r2SCAN run on ordered Si₀.₅Ge₀.₅ (space group Imm2), at 0.5 GPa finished: a = 3.911 Å, cell length b = 6.762 Å, cell parameter along the c axis = 6.770 Å, D_calc = 3.736 g/cm³, average nearest-neighbor distance ⟨d_NN⟩ = 2.374 Å, shortest bond length from Si to its first coordination sphere = 2.365 Å
PET-OMat-S (machine-learned potential) run on Mg4 S1 Se2 Te1 (space group R3m) finished: second-order elastic constant C44 = 12.81 GPa, isotropic Poisson ratio (VRH) = 0.340, polycrystalline longitudinal sound velocity = 4.486 km/s, shear sound speed (polycrystalline) = 2.209 km/s, θ_D from the mean sound velocity = 244.1 K
PBEsol run on ordered Si₀.₅Sn₀.₅ (space group P6̄m2) finished: atomic volume = 26.8 Å3/atom
HSE06 run on In1 Se1 (space group Pnnm) finished: calculated band-gap energy = 1.80 eV; vs lab value: In1 Se1 (γ, R3m): band gap = 1.29 eV
TM run on BaMnGe (space group P4/nmm), -2% biaxial strain in the (100) plane finished: electronic DOS in a window of about ±0.2 eV centered on the Fermi energy = 0.901 states/eV per atom, degree of spin polarisation around E_F = -30.92 %, largest on-site spin moment = 3.622 μ_B; vs lab value: unstrained BaMnGe (P4/nmm): ordered moment = 3.7 μB (powder, for Mn, neutron diffraction)
rVV10 run on Mn1 Te4 Ti1 (space group P3̄m1), at 1.5 GPa (remark: without LO-TO splitting) finished: ω_max(Γ) = 268 cm^-1
M06-SX run on Ag2 Cs1 I3 (space group Immm) finished: atomic volume = 39.2 Å3/atom; vs lab value: Ag2 Cs1 I3 (Pnma): volume = 39.52 Å³/atom (diffraction)
HSE06 run on Al2 Cu1 Pt1 (space group I4̄m2) finished: calculated band-gap energy = 0.00 eV
HISS run on Ag1 Ba1 Ga3 (space group Fmm2) finished: calculated band-gap energy = 0.00 eV
r2SCAN run on 2H-CuAlO₂, at 12 GPa finished: volumetric strain = -5.681 %
RS-DDH run on As2 Ga3 P1 (space group P3m1) finished: calculated lowest direct bandgap = 1.381 eV
PBEsol run on Pd3 Si2 (space group R3̄m) finished: atomic volume = 14.0 Å3/atom